Calculated properties

C4H8N2O2Se (P-1)
functional: GW (G0W0 from r2SCAN)
computed direct gap Eg,dir: 5.011 eV

chalcopyrite copper gallium sulfide (I-42d), +0.75% uniaxial strain along [100]
functional: DFT (PBEsol)
computed direct gap Eg,dir: 0.831 eV
expt.: CuGaS2 (I-42d): band gap 2.53 eV (with an exciton binding energy of 29 meV added, extrapolated to 0 K, by photoluminescence, on a single crystal)

InGa3P4 (P-4m2)
functional: GW (G0W0 from PBE)
computed direct gap Eg,dir: 1.996 eV

Pb5CdSeTe5 (P3m1), -0.8% biaxial strain in the (0001) plane
functional: HSE03
computed direct gap Eg,dir: 1.103 eV

PbHg2S3 (Cc), on the lattice of CdHg2S3
functional: DFT (r2SCAN)
computed direct gap Eg,dir: 1.834 eV

HCdOF (Pmn2_1)
functional: DFT (PBEsol)
computed direct gap Eg,dir: 1.835 eV

carbon dioxide (Pbcn), at 3 GPa
functional: r2SCAN+D3(BJ)
computed direct gap Eg,dir: 7.465 eV

MgCdZnS3 (P63mc)
functional: DFT (PBEsol)
computed direct gap Eg,dir: 1.689 eV

BaPO3 (Fm-3m)
functional: DFT (PBEsol)
computed direct gap Eg,dir: 1.924 eV

KScIn2Br6 (R3), at 1.5 GPa
functional: OFR2
computed direct gap Eg,dir: 2.634 eV

CdZrN2 (I4_1/amd), on the lattice of MgZrN2
functional: hybrid DFT (HSE06)
computed direct gap Eg,dir: 2.834 eV
harmonic mean of the directional hole effective masses: 0.458 m_e

Cs2RbKCd4P4 (C2/m), -2% biaxial strain in the (010) plane
functional: hybrid DFT (HSE06)
computed direct gap Eg,dir: 1.016 eV